Task: estimate the PBEsol result for Ba2MnTeO6 in Fm-3m (-1.5% biaxial strain in the (001) plane) (remark: not the ground state).
Answer: max. atomic spin moment ms 4.035 μ_B, ΔE vs. the undeformed cell 3.434 meV per atom and mean in-plane stress (negative in compression) -2.930 GPa
When unstrained Ba2MnTeO6 (Fm-3m) is measured, the ordered moment is 4.34 μB (for Mn, 2.1 K, neutron powder diffraction).